Simulation summary

At the r2SCAN level, InZnTiHf [P4mm] shows a cell volume per atom of 18.3 Å³ per atom.
At the r2SCAN level, C2GeSi2 [R-3m] shows a cell volume per atom of 13.8 Å³ per atom.
At the r2SCAN level, Zr4YO9 [P1] (under an applied pressure of 5 GPa) shows a cell volume per atom of 11.9 Å³ per atom.
According to PBEsol, Al4GaN2P3 [I-4m2] (biaxially strained by -2.4% in the (001) plane) has a cell volume per atom of 15.4 Å³ per atom.
At the PBEsol level, Li3NbO4 [I4/mmm] (at 9 GPa) shows a cell volume per atom of 8.2 Å³ per atom. When Li3NbO4 (C2/m) at ambient pressure is measured, the volume is 9.39 Å³/atom (20 K, diffraction).
At the r2SCAN+SOC level, ZrGe2CuN [P4/mmm] shows a cell volume per atom of 15.6 Å³ per atom.
According to BEEF-vdW, IrSbP [P21/c] has a cell volume per atom of 19.1 Å³ per atom.
At the SevenNet-l3i5+D3(BJ) (machine-learned potential) level, ScSr2O3Cl [P4/nmm] (-1.5% uniaxial deformation along [110]) shows a cell volume per atom of 16.6 Å³ per atom.
At the PET-OMat-S (machine-learned potential) level, VNb2TaC4 [P3m1] shows a cell volume per atom of 12.5 Å³ per atom.
At the PBEsol level, Zn3Pd3ZrMg5 [Imm2] shows a cell volume per atom of 16.7 Å³ per atom.
According to r2SCAN, NiCo2Y3 [P4/mmm] has a cell volume per atom of 19.3 Å³ per atom.
At the PBEsol level, Y2B [R-3m] shows a cell volume per atom of 24.1 Å³ per atom.
According to HSE06, NiTaSi [F-43m] (under an applied pressure of 5 GPa) has a cell volume per atom of 14.5 Å³ per atom.
At the MACE-MPA-0 (machine-learned potential) level, CuAl2-type NiTa2 shows a cell volume per atom of 15.7 Å³ per atom. Experimentally, it has a volume of 15.69 Å³/atom (diffraction).
At the optPBE-vdW level, tetradymite-type Sb2SeTe2 [R-3m] shows a cell volume per atom of 32.5 Å³ per atom. Measurements on Sb2SeTe2 (R-3m) find a volume of 30.32 Å³/atom (302 K, diffraction).
At the vdW-DF-cx level, HfSn2Se6 [C2/m] shows a cell volume per atom of 25.5 Å³ per atom.